Computed values

PET-MAD-S 1.6 (machine-learned potential) run on Ca2F3Cl (R3m) finished: volume = 16.8 Å³/atom
MACE-MPA-0+D3(BJ) (machine-learned potential) run on MgCd4Se3Te2 (R3m) finished: volume = 30.8 Å³/atom
r²SCAN run on Nb3CN2 (Amm2) finished: volume = 11.7 Å³/atom
PBE+D3(BJ) run on NbWN2Cl2 (Cm) finished: volume = 15.1 Å³/atom
PBE run on AgSbSeTe (P3m1) finished: volume = 26.9 Å³/atom
PBEsol run on In3AsSb2 (P-3m1) finished: volume = 25.9 Å³/atom
PBEsol run on TiIrSi (Pnma) finished: volume = 14.3 Å³/atom
PBEsol run on HfNbN2 (P-6m2) finished: volume = 10.9 Å³/atom
rVV10 run on ZrMoW2Te8 (Pm) finished: volume = 27.3 Å³/atom
MACE-MPA-0 (machine-learned potential) run on SiGe (P1) finished: volume = 19.7 Å³/atom
PET-MAD-S 1.6 (machine-learned potential) run on KNa3In2Al2 (P-4m2) finished: volume = 24.3 Å³/atom
MACE-MPA-0+D3(BJ) (machine-learned potential) run on InAlO3 (Cm) finished: volume = 11.5 Å³/atom
PBE+D3(BJ) run on HfSeTe (P3m1) finished: volume = 26.5 Å³/atom
PET-OMat-S (machine-learned potential) run on Fe2AlB2 (Cmmm) finished: volume = 9.0 Å³/atom [experimental value: volume 9.28 Å³/atom (diffraction)]
PET-OMat-S (machine-learned potential) run on ordered In0.75Ga0.25Se (I422) finished: volume = 27.8 Å³/atom
PET-MAD-S 1.6 (machine-learned potential) run on NbMoSi4 (Cmmm) finished: volume = 13.9 Å³/atom
PET-OMat-S (machine-learned potential) run on Hf2Si2PI (P4mm) finished: volume = 19.5 Å³/atom
MACE-MPA-0 (machine-learned potential) run on Mg4InSb (R-3m) finished: volume = 26.4 Å³/atom
MACE-MPA-0 (machine-learned potential) run on Ge2Sb2SeS4 (Cm) finished: volume = 26.3 Å³/atom
PBEsol run on FeTeS (Pmn21) finished: volume = 16.7 Å³/atom
PET-OMAD-S+D3(BJ) (machine-learned potential) run on MgZn3S2Se2 (P3m1) finished: volume = 20.9 Å³/atom
PBEsol run on Li2La2Si3 (Cmcm) finished: volume = 20.3 Å³/atom
PET-OMat-S (machine-learned potential) run on InSb-I finished: volume = 36.5 Å³/atom [experimental value: volume 34.12 Å³/atom (diffraction)]
PBE run on α-PbO2-type TiO2 finished: volume = 10.5 Å³/atom [experimental value: TiO2 (P42/mnm): volume 10.41 Å³/atom (diffraction)]